Simulation summary

PBEsol predicts that CsBe4As3 (P4/mmm) has a volume of 18.3 Å3/atom. WC gives CdAs2 (I4122) (-1% biaxial strain in the (110) plane) a volume of 24.6 Å3/atom. PET-OMat-S (machine-learned potential) gives MgPb2ZnS4 (I-4) (remark: doubtful: it relaxed to a cell whose proportions differ from the given one's by over 8%) a volume of 28.0 Å3/atom. PBEsol gives Rb2TeI6 (Fm-3m) a volume of 42.4 Å3/atom. PBEsol predicts that Nb8Fe (Fmmm) (under 2 GPa pressure) has a volume of 16.5 Å3/atom. LDA gives SnGe3Se3Te (Pm) a volume of 23.6 Å3/atom. optB88-vdW predicts that L21 Ni2CuSn has a volume of 13.6 Å3/atom. When it is measured, the volume is 13.05 Å³/atom (diffraction). PBEsol predicts that L10 NiFe (P4/mmm) has a volume of 10.8 Å3/atom. When it is measured, the volume is 11.49 Å³/atom (diffraction).